TaNbSe₅ (#63), under 1 GPa by PBE => density of states within about 0.4 eV of the Fermi level 0.513 states/eV per atom
ordered CuS₀.₅Se₀.₅ (#156), uniaxial [112̄0] strain of -0.5% by rev-vdW-DF2 => density of states within about 0.4 eV of the Fermi level 0.331 states/eV per atom, energy relative to the unstrained cell 0.108 meV/atom, uniaxial stress, positive in tension -0.328 GPa
Co₄NiSi₁₀ (#12), uniaxial [001] strain of -0.8% by optB88-vdW => density of states within about 0.4 eV of the Fermi level 0.289 states/eV per atom
CsMnAs₂Te₇ (#5) by vdW-DF-C09 => density of states within about 0.4 eV of the Fermi level 0.424 states/eV per atom, spin polarisation near the Fermi level -2.12 %, largest spin moment on one atom 3.055 μB
KCo2Ga9 (P6/mmm) by PBEsol => density of states within about 0.4 eV of the Fermi level 0.243 states/eV per atom
Ni₃Sb₂PBr (#5), uniaxial [100] strain of +2.25% by LDA => density of states within about 0.4 eV of the Fermi level 0.524 states/eV per atom
In6N5P (P3m1) by PBEsol => density of states within about 0.4 eV of the Fermi level 0.073 states/eV per atom
TaSiC2 (P3m1), -1.5% uniaxial strain along [11-20] by LDA => density of states within about 0.4 eV of the Fermi level 0.352 states/eV per atom, energy relative to the unstrained cell 2.930 meV/atom, uniaxial stress, positive in tension -5.128 GPa
Mg₂Re₂O₇ (#227) by PBEsol => density of states within about 0.4 eV of the Fermi level 0.458 states/eV per atom, spin polarisation near the Fermi level 11.26 %
potassium cobalt trifluoride (#123), under 6 GPa by r2SCAN (remark: doubtful: the run may have ended in a false, metastable or unconverged electronic or spin state) => density of states within about 0.4 eV of the Fermi level 0.671 states/eV per atom, largest spin moment on one atom 2.720 μB [experimental value: KCoF3 (P4/mmm) at ambient pressure: ordered moment = 3.33 μB (powder, for Co, neutron diffraction)]
Pb₃SnNb₂O₉ (#123), constrained to the Pb₃SnTi₂O₉ lattice by r2SCAN => density of states within about 0.4 eV of the Fermi level 0.262 states/eV per atom
MoCrB₄ (#191), ε = +2.25% along [11̄00], all other strain components zero by PBEsol => density of states within about 0.4 eV of the Fermi level 0.478 states/eV per atom, largest spin moment on one atom 1.799 μB
Ti₂AlO₄ (#227) by rSCAN => density of states within about 0.4 eV of the Fermi level 0.489 states/eV per atom
Zr₁₀SiAsSb₆ (#162), uniaxial [0001] strain of +2% by LDA => density of states within about 0.4 eV of the Fermi level 0.506 states/eV per atom, energy relative to the unstrained cell 4.310 meV/atom, uniaxial stress, positive in tension 3.253 GPa
Pt2SSe3 (P2/m) by r2SCAN (remark: doubtful: the average over energy may be far from the value at the Fermi level itself, and can even change the other way) => density of states within about 0.4 eV of the Fermi level 0.180 states/eV per atom
Ca₂V₂O₅ (#55), uniaxial [100] strain of +2.4% by PBE (remark: not the ground state) => density of states within about 0.4 eV of the Fermi level 0.512 states/eV per atom, spin polarisation near the Fermi level 66.24 %, largest spin moment on one atom 1.618 μB, energy relative to the unstrained cell 2.249 meV/atom, uniaxial stress, positive in tension 2.371 GPa
HfTa₃O₈ (#123) by PBEsol (remark: doubtful) => density of states within about 0.4 eV of the Fermi level 0.742 states/eV per atom
BiGaSe₂Te (#156), under 1.5 GPa by rev-vdW-DF2 => density of states within about 0.4 eV of the Fermi level 0.244 states/eV per atom
TaNb₅N₆ (#12), biaxially strained by -2% in the (001) plane by optB88-vdW => density of states within about 0.4 eV of the Fermi level 0.372 states/eV per atom
NbMo₃S₈ (#187), uniaxial [0001] strain of +1.5% by PBE+D3(BJ) => density of states within about 0.4 eV of the Fermi level 0.189 states/eV per atom
Li₂Au₃Cl₆ (#12), under 1.5 GPa by revTPSS (remark: doubtful) => density of states within about 0.4 eV of the Fermi level 0.366 states/eV per atom
MoV3Se8 (C2/m), -0.8% biaxial strain in the (001) plane by LDA => density of states within about 0.4 eV of the Fermi level 0.726 states/eV per atom, spin polarisation near the Fermi level 3.95 %, largest spin moment on one atom 0.873 μB
SnGeSi5C5 (Cm), +1% biaxial strain in the (001) plane by r2SCAN => density of states within about 0.4 eV of the Fermi level 0.142 states/eV per atom, energy relative to the unstrained cell 2.000 meV/atom, mean in-plane stress, positive in tension 1.873 GPa
Au₂CuSn₃ (#12), uniaxial [010] strain of -2% by PBE => density of states within about 0.4 eV of the Fermi level 0.375 states/eV per atom, uniaxial stress, positive in tension -0.666 GPa
Nb₃CS₂ (#164), under 9 GPa by PBEsol => density of states within about 0.4 eV of the Fermi level 0.666 states/eV per atom
VTaNb₂N₄ (#156), ordered P3m1 structure with 9% unlike-atom pairs by r2SCAN => density of states within about 0.4 eV of the Fermi level 0.139 states/eV per atom
Nb₄CN₃ (#187) by LDA => density of states within about 0.4 eV of the Fermi level 0.402 states/eV per atom
Hf3WO8 (Amm2) by r2SCAN (remark: doubtful) => density of states within about 0.4 eV of the Fermi level 0.351 states/eV per atom
BiSbSe2 (P3m1), on the lattice of BiSbTe2 by PBE+D3(BJ) => density of states within about 0.4 eV of the Fermi level 0.159 states/eV per atom
IrAgCuAl9 (P4mm), +2.25% biaxial strain in the (001) plane, other dimensions held by PBEsol => density of states within about 0.4 eV of the Fermi level 0.355 states/eV per atom, mean in-plane stress, positive in tension 5.173 GPa
Ag₂ZnSnH₈ (#156) by AM05 => density of states within about 0.4 eV of the Fermi level 0.102 states/eV per atom
RuCoNiAl₆ (#164), ε_biax = +2% in the (0001) plane, all other strains zero by PBEsol => density of states within about 0.4 eV of the Fermi level 0.535 states/eV per atom, mean in-plane stress, positive in tension 5.093 GPa